{"formula": "KLiSe", "sg": "P4/nmm", "case": "at 3 GPa", "xc": "DFT-PBEsol", "remark": "without LO-TO splitting", "highest Γ-point phonon frequency [cm⁻¹]": 405}
{"formula": "CoAsS (cobalt arsenic sulfide)", "sg": "Pmn2₁", "case": "[010], [001] shear strain component = +2.4%", "xc": "DFT-r2SCAN", "remark": "without LO-TO splitting", "highest Γ-point phonon frequency [cm⁻¹]": 394}
{"formula": "Cs₂Ca₂AsSb", "sg": "P4mm", "xc": "DFT-PBEsol", "remark": "without LO-TO splitting", "highest Γ-point phonon frequency [cm⁻¹]": 204}
{"formula": "Al₆P₅As", "sg": "P3m1", "case": "pressurized to 1.5 GPa", "xc": "DFT-r2SCAN", "remark": "without LO-TO splitting", "highest Γ-point phonon frequency [cm⁻¹]": 492}
{"formula": "La₂Rh₄CuNiB₂", "sg": "I4/mmm", "xc": "SevenNet-l3i5 (machine-learned potential)", "remark": "without LO-TO splitting", "highest Γ-point phonon frequency [cm⁻¹]": 562}
{"formula": "LaMnSbO₆", "sg": "P312", "case": "-1% biaxial strain parallel to (101̄0)", "xc": "DFT-PBEsol", "remark": "without LO-TO splitting", "highest Γ-point phonon frequency [cm⁻¹]": 677}
{"formula": "BaAsBS₄", "sg": "C2/m", "xc": "DFT-PBEsol", "remark": "without LO-TO splitting", "highest Γ-point phonon frequency [cm⁻¹]": 940}
{"formula": "Fe₃Al₂Sn", "sg": "P3̄m1", "xc": "PET-OMat-S (machine-learned potential)", "remark": "without LO-TO splitting", "highest Γ-point phonon frequency [cm⁻¹]": 311}
{"formula": "FePb", "sg": "P6/mmm", "xc": "HISS", "remark": "without LO-TO splitting", "highest Γ-point phonon frequency [cm⁻¹]": 222}
{"formula": "Sb₂GaN₂As", "sg": "P3m1", "xc": "PET-OMat-S (machine-learned potential)", "remark": "without LO-TO splitting", "highest Γ-point phonon frequency [cm⁻¹]": 479}
{"formula": "Zn₂Hg₄Se₅Te", "sg": "P3m1", "case": "+1% biaxial strain parallel to (101̄0)", "xc": "PET-MAD-S 1.6 (machine-learned potential)", "remark": "without LO-TO splitting", "highest Γ-point phonon frequency [cm⁻¹]": 215}
{"formula": "PtZnGe₄N₄", "sg": "P4₂/mcm", "xc": "DFT-r2SCAN", "remark": "without LO-TO splitting", "highest Γ-point phonon frequency [cm⁻¹]": 1152}
{"formula": "MoCdInF₆", "sg": "P312", "xc": "DFT-PBEsol", "remark": "without LO-TO splitting", "highest Γ-point phonon frequency [cm⁻¹]": 466}
{"formula": "CdZn₄SSe₄", "sg": "R3m", "xc": "DFT-PBEsol", "remark": "without LO-TO splitting", "highest Γ-point phonon frequency [cm⁻¹]": 314}
{"formula": "TiAlSi", "sg": "P6̄2m", "xc": "DFT-PBEsol", "remark": "without LO-TO splitting", "highest Γ-point phonon frequency [cm⁻¹]": 433}
{"formula": "Ga₂AlNP₂", "sg": "I4̄m2", "xc": "DFT-PBEsol", "remark": "without LO-TO splitting", "highest Γ-point phonon frequency [cm⁻¹]": 513}
{"formula": "NaAgAl₂S₄", "sg": "I4̄", "case": "+2% biaxial strain parallel to (001)", "xc": "DFT-r2SCAN", "remark": "without LO-TO splitting", "highest Γ-point phonon frequency [cm⁻¹]": 448}
{"formula": "vacancy-ordered double perovskite Rb2SnCl6", "sg": "Fm-3m", "xc": "DFT-PBEsol", "remark": "without LO-TO splitting", "highest Γ-point phonon frequency [cm⁻¹]": 299, "expt.": "highest zone-centre phonon 318 cm⁻¹ (at room temperature, by Raman spectroscopy, on small crystals)"}
{"formula": "MgWS4", "sg": "P2/c", "case": "-4.5% biaxial strain in the (100) plane", "xc": "DFT-r2SCAN", "remark": "without LO-TO splitting", "highest Γ-point phonon frequency [cm⁻¹]": 465}
{"formula": "Ba₃Li₂Zn", "sg": "P4/mmm", "xc": "DFT-PBEsol", "remark": "without LO-TO splitting", "highest Γ-point phonon frequency [cm⁻¹]": 224}
{"formula": "NiPt2", "sg": "I4/mmm", "xc": "DFT-PBEsol", "remark": "without LO-TO splitting", "highest Γ-point phonon frequency [cm⁻¹]": 249}
{"formula": "PtS", "sg": "P42/mmc", "xc": "DFT-PBEsol", "remark": "without LO-TO splitting", "highest Γ-point phonon frequency [cm⁻¹]": 474}
{"formula": "NiPt3", "sg": "Pm-3m", "case": "on the lattice of TaPt3", "xc": "DFT-r2SCAN", "remark": "without LO-TO splitting", "highest Γ-point phonon frequency [cm⁻¹]": 154}
{"formula": "ZnAlNO", "sg": "Pmc2₁", "xc": "DFT-r2SCAN", "remark": "without LO-TO splitting", "highest Γ-point phonon frequency [cm⁻¹]": 779}